monoclinic ordered AlGaS2.5Se0.5 (space group C2), -0.75% equibiaxial strain in (001); DFT-PBEsol; hole effective mass (harmonic mean over directions) 0.603 m_e; E(ε) − E(0) 1.375 meV per atom; mean biaxial stress (tension positive) -1.524 GPa
rhombohedral Sn5Se6 (space group R-3m); r2SCAN+rVV10; lattice parameter a 4.108 Å; cell length c 60.13 Å; ρ 6.051 g/cm3; ⟨d_NN⟩ 2.835 Å
trigonal BaLaPd2As2 (space group P-3m1); MS-PBEl; formation energy per atom -1.17 eV/atom
monoclinic HfCl4 (space group P2/c); rev-vdW-DF2; electron effective mass m* 2.52 m_e
tetragonal HfCrAl6 (space group P4/mmm); optB88-vdW+SOC; calculated E_g 0.00 eV
SrMg2Ti2O7 (space group P1); rigid-ion Morse (force field); G_Hill 75.20 GPa; Young's modulus (Voigt–Reuss–Hill average) 193.8 GPa; maximum zone-centre vibrational frequency of the computational cell 852.3 cm⁻¹; ν (Hill average) 0.288; polycrystalline longitudinal sound velocity 7.772 km/s; polycrystalline shear wave velocity 4.239 km/s
orthorhombic ZrMoSi4C6 (space group Pmm2); MACE-MPA-0 (machine-learned potential) (remark: without LO-TO splitting); highest Γ-point phonon frequency 788 cm⁻¹
trigonal HfWSi2C4 (space group P3m1), P3m1 ordered phase, 30% dissimilar pairs; DFT (r2SCAN); average volume per atom 12.4 Å³ per atom
trigonal SnGe2O6 (space group P-31m); RS-DDH; calculated E_g^dir 3.900 eV
hexagonal VPtAl (space group P63/mmc), lattice parameters set to MnPtAl values; DFT-PBEsol; total magnetic moment per atom 0.07 Bohr magnetons per atom
rhombohedral CdGaAsSe (space group R3m); vdW-DF2; bulk modulus B_0 40 GPa
tetragonal LiAsO2 (space group P4/nmm); HSE06+BSE; median energy of optical transitions 3.519 eV
trigonal ordered Be2ZnSe2.5Te0.5 (space group P3m1); DFT-PBEsol; average volume per atom 19.6 Å³ per atom
rhombohedral PdPt2Sb2 (space group R-3m); DFT-PBEsol; formation energy per atom -0.40 eV/atom
hexagonal Hf2CoAl3 (space group P63/mmc); hybrid DFT (HSE06); electronic density of states near the Fermi level (within about 0.4 eV) 0.436 states/eV per atom; spin polarization around the Fermi energy 15.00 %; highest spin magnetic moment among all atomic sites 1.842 Bohr magnetons
orthorhombic MnB4 (space group Immm); PET-OMat-S (machine-learned potential); average volume per atom 7.3 Å³ per atom; vs expt.: MnB4 (C2/m): volume 7.33 Å³/atom (diffraction)
trigonal Ni4In3Sn2Sb (space group P3m1), lattice parameters set to Pd4In3Sn2Sb values; revTPSS; electronic density of states near the Fermi level (within about 0.2 eV) 0.453 states/eV per atom
hexagonal W3N (space group P6322), at 3 gigapascals; DFT (r2SCAN); lattice parameter a 5.073 Å; cell length c 4.728 Å; ρ 17.82 g/cm3; ⟨d_NN⟩ 2.093 Å; minimum first-shell distance around N 2.093 Å; first-shell N bond distance (max.) 2.093 Å
trigonal HfZrSnO6 (space group P3m1); DFT (r2SCAN); formation energy per atom -3.07 eV/atom
monoclinic C2H4P4 (space group Cc), at 1.5 gigapascals; DFT (LDA); electron effective mass m* 0.91 m_e
trigonal CaLaPd2As2 (space group P-3m1), -1.5% equibiaxial strain in (0001); DFT-PBEsol; electronic density of states near the Fermi level (within about 0.2 eV) 0.253 states/eV per atom; E(ε) − E(0) 7.776 meV per atom; mean biaxial stress (tension positive) -4.014 GPa
cubic ErAuCu4 (space group F-43m); hybrid DFT (HSE06) (remark: doubtful); average volume per atom 15.0 Å³ per atom
triclinic Cd2CoC10N4O8H14Cl4 (space group P-1); DFT (r2SCAN); total magnetic moment per atom 0.07 Bohr magnetons per atom
orthorhombic Hf4Ag3PdCu4 (space group Pmm2); DFT (r2SCAN); average volume per atom 16.5 Å³ per atom
Ni4In (space group Imma); DFT (LDA); electronic density of states near the Fermi level (within about 0.2 eV) 1.237 states/eV per atom; spin polarization around the Fermi energy -26.41 %; highest spin magnetic moment among all atomic sites 0.230 Bohr magnetons
cubic VTaMoIr (space group F-43m); SCAN; electronic density of states near the Fermi level (within about 0.2 eV) 0.829 states/eV per atom; Fermi velocity averaged over the Fermi surface 3.303 10⁵ m/s
tetragonal ReRh5Ni2 (space group I4/mmm), at 8 gigapascals; mBEEF; calculated E_g 0.00 eV
GaAlPAs (space group P3m1), -1.5% biaxial strain in the (0001) plane; QSGW; calculated E_g^dir 2.698 eV
NpNi2 (space group Fd-3m); PET-OMat-S (machine-learned potential); formation energy per atom -0.14 eV/atom
hexagonal NpB2 (space group P6/mmm); hybrid DFT (HSE06); electronic density of states near the Fermi level (within about 0.4 eV) 0.309 states/eV per atom; highest spin magnetic moment among all atomic sites 2.998 Bohr magnetons
orthorhombic Zr2Rh4NiPd (space group Cmmm); DFT-PBEsol; formation energy per atom -0.67 eV/atom
CH4Bi2O (space group P-421m), at 3 GPa; HISS; electronic density of states near the Fermi level (within about 0.4 eV) 0.146 states/eV per atom